Calculated properties

crystal & symmetry & case & method & remark & result & experiment \\
\hline
InBSb$_{2}$ & R3m, No. 160 & under 3 GPa & r²SCAN+D3(BJ) & - & N(E) within ~0.2 eV of E$_{F}$ 0.166 states/eV per atom; mean Fermi speed 4.415 10⁵ m/s & - \\
HgGeTe$_{2}$ & - & nanosheet, in-plane ε$_{xx}$ = ε$_{yy}$ = +2.4% & RPBE & doubtful & ionisation energy 5.36 eV & - \\
ordered GaP$_{0.2}$As$_{0.8}$ & R3m, No. 160 & - & r²SCAN & - & calculated bandgap energy 1.15 eV & GaP0.2As0.8 (alloy, F-43m): band gap 1.67 eV (polycrystal, 1e+17 carriers per cm³, 300 K, direct, electroreflectance) \\
YSc$_{2}$N$_{3}$ & Cmcm, No. 63 & - & MACE-MPA-0 (machine-learned potential) & without LO-TO splitting & highest optical phonon frequency at Γ 578 cm^-1 & - \\
Ti$_{4}$C$_{3}$ & R3m, No. 160 & uniaxially strained by -1% along [0001] & GFN1-xTB (tight binding) & - & strain-induced change in total energy 1.010 meV per atom; uniaxial stress σ (positive in tension) -2.998 GPa & - \\
Ta$_{4}$Nb$_{2}$N$_{3}$ & C2/m, No. 12 & - & PBEsol & - & volume 13.1 Å³ per atom & - \\
LaBi$_{2}$ & Cmmm, No. 65 & - & PBE+D3(BJ) & without LO-TO splitting & highest optical phonon frequency at Γ 126 cm^-1 & - \\
Zr$_{2}$NiP & P2$_{1}$/m, No. 11 & biaxial ε$_{∥}$ = +2.4%, (001) plane & MACE-MPA-0 (machine-learned potential) & - & strain-induced change in total energy 14.44 meV per atom; average in-plane stress (tensile positive) 5.671 GPa & - \\
tetragonal PbTiO3 & P4mm & -1% uniaxial strain along [001] & PBEsol & - & volume 12.6 Å³ per atom & unstrained PbTiO3 (P4mm): volume 12.63 Å³/atom (diffraction) \\
NaCsGeF6 & F-43m & - & PBEsol+D3 & - & Voigt-Reuss-Hill Poisson ratio ν$_{VRH}$ 0.307; v$_{L}$ (polycrystal) 3.899 km/s; polycrystalline transverse sound velocity 2.058 km/s; elastic Debye temperature θ$_{D}$ 267.6 K & - \\
Al$_{2}$NP & R3m, No. 160 & -2.25% strain along [0001], no Poisson relaxation & PBE & - & lowest optical-branch frequency at the BZ center (negative for an imaginary mode) 147.1 cm^-1 & - \\
TaCrMoC$_{3}$ & P3m1, No. 156 & biaxial ε$_{∥}$ = -1%, (0001) plane & MACE-MPA-0 (machine-learned potential) & - & strain-induced change in total energy 3.528 meV per atom; average in-plane stress (tensile positive) -5.722 GPa & - \\
In$_{2}$Ga$_{2}$Se$_{3}$Te & P3m1, No. 156 & biaxial ε$_{∥}$ = -3%, (0001) plane & PBE+D3(BJ) & - & volume 26.9 Å³ per atom & - \\
HfVO$_{4}$ & Cmmm, No. 65 & - & PBE & - & volume 11.4 Å³ per atom & - \\
Ti3W3Al2C4 & P-3m1 & -2.25% biaxial strain in the (10-10) plane, other dimensions held & PBE & - & average nearest-neighbour interatomic distance 2.200 Å; minimum first-shell coordination distance d$_{min}$ of Al 2.734 Å; distance from Al to its farthest first-shell neighbor 3.010 Å & - \\
CsLuS$_{2}$ & P6$_{3}$/mmc, No. 194 & (0001) in-plane biaxial strain of +3%, no out-of-plane cell relaxation & PBEsol & - & strain-induced change in total energy 15.19 meV per atom; average in-plane stress (tensile positive) 2.991 GPa & - \\